Simulation summary

formula & space group & case & expt. & functional & remark & calculated bandgap [eV] \\
\hline
orthorhombic Fr$_2$Na$_2$SeTe & Imma, no. 74 & - & - & TASK & - & 4.04 \\
orthorhombic AgGeY$_2$ & Amm2, no. 38 & - & - & DFT-LDA & - & 0.00 \\
trigonal IO$_6$PtRb & P312, no. 149 & in the unit cell of KPtO$_6$I & - & DD-RSH-CAM & - & 5.79 \\
rhombohedral BBr$_2$KO$_3$Zn$_2$ & R32, no. 155 & - & optical gap = 6.01 eV (UV absorption edge) & r²SCAN+D3(BJ) & - & 4.31 \\
trigonal C$_3$GeMoTi & P3m1, no. 156 & - & - & MS-B86bl & - & 0.00 \\
monoclinic tungsten trioxide & P2$_1$/c, no. 14 & uniaxial strain ∥ [100]: -3% & unstrained WO3 (P21/c): band gap = 2.7 eV & DFT (PBEsol) & - & 1.70 \\
SiC & P3m1 & +3% biaxial strain in the (11-20) plane, other dimensions held & unstrained SiC (α (hexagonal), P63mc): band gap = 2.9 eV & hybrid DFT (HSE06) & - & 2.42 \\
rhombohedral Ba$_2$LaO$_6$Ru & R$\bar{3}$, no. 148 & +1.5% biaxial strain parallel to (0001), zero out-of-plane strain & - & evGW0@r²SCAN & not the ground state & 2.12 \\
BaMg2O3 & Immm & at 12 GPa & - & DFT-LDA & - & 3.04 \\
8H-zinc sulfide & P6$_3$mc, no. 186 & +1.6% equibiaxial strain in (11$\bar{2}$0) & unstrained ZnS (8H, P63mc): band gap = 3.83 eV & DFT (r2SCAN) & - & 2.52 \\
Li5GaO4 & P2/m & on the lattice of Li5InO4 & - & hybrid DFT (HSE06) & - & 4.78 \\
tetragonal BaSr$_3$Zn$_2$ & P4mm, no. 99 & - & - & BEEF-vdW & - & 0.00 \\
trigonal CaP$_2$Zn$_2$ & P$\bar{3}$m1, no. 164 & +4.5% uniaxial deformation along [11$\bar{2}$0], cell otherwise fixed & - & hybrid DFT (HSE06) & - & 1.13 \\
As2S2Se & R3m & - & As2S2Se (amorphous): optical gap = 1.79 eV (298 K, photon energy where absorption coefficient is about 8 cm-1, optical transmission) & M08-SO & - & 3.14 \\
trigonal Mo$_2$Nb$_4$Ru$_3$ & P$\bar{3}$m1, no. 164 & - & - & hybrid DFT (HSE06) & - & 0.00 \\
CdO & P63mc & - & CdO (Fm-3m): optical gap = 2.1 eV (mostly optical data, may exceed electronic gap) & N12-SX & - & 1.11 \\
tetragonal Ca$_2$CdO$_6$W & I4/m, no. 87 & at p = 6 GPa & - & hybrid DFT (HSE06) & - & 4.27 \\
tetragonal CaPdZn$_6$ & P4/mmm, no. 123 & - & - & hybrid DFT (HSE06) & - & 0.00 \\
Li7O2Cl3 & I4/mmm & at 6 GPa & - & hybrid DFT (HSE06) & - & 6.91 \\
tetragonal K$_2$MgP$_2$Sr & P$\bar{4}$m2, no. 115 & in the unit cell of K$_2$CaMgP$_2$ & - & hybrid DFT (HSE06) & - & 2.22 \\
cubic F$_6$In$_2$MnZn & Fm$\bar{3}$m, no. 225 & +2% biaxial strain parallel to (110), zero out-of-plane strain & - & r²SCAN+rVV10 & - & 2.52 \\
orthorhombic GeZn$_3$Zr$_2$ & Pmm2, no. 25 & - & - & HSE12s & - & 0.00 \\
orthorhombic AgK$_3$O$_2$Rb$_2$Te & Pmm2, no. 25 & - & - & hybrid DFT (HSE06) & - & 2.57 \\
orthorhombic Ag$_4$In$_3$La$_2$Zn & Amm2, no. 38 & +2.25% [100]/[010] shear strain & - & DFT (PBEsol) & - & 0.00 \\
hexagonal As$_2$SiV$_3$Zr$_3$ & P$\bar{6}$2m, no. 189 & in the unit cell of Zr$_3$Ti$_3$SiAs$_2$ & - & DFT (r2SCAN) & - & 0.00 \\
B20 AlPt & P2$_1$3, no. 198 & uniaxial strain ∥ [111]: +2.4% & unstrained AlPt (cubic chiral B20 (FeSi type), P213): band gap = 0 eV (metallic, no gap) & hybrid DFT (HSE06) & - & 0.00 \\
monoclinic Cl$_4$GaSeTa & C2, no. 5 & uniaxial strain ∥ [100]: -2% & - & M05-2X & - & 4.76 \\
Ca4Pt2FeNiN2 & I4/mmm & -0.8% biaxial strain in the (001) plane & - & DFT (PBEsol) & - & 0.00 \\
tetragonal AlRuTi & I4mm, no. 107 & - & - & HSE12 & - & 0.00 \\
monoclinic Au$_2$In$_2$Se$_3$Te & C2, no. 5 & - & - & PBEsol+D3(BJ) & - & 0.58 \\
trigonal MgSSe$_7$Zn$_7$ & P3m1, no. 156 & - & - & optB88-vdW & - & 1.31 \\
Au3Si & Pm-3m & - & - & vdW-DF-C09 & - & 0.00 \\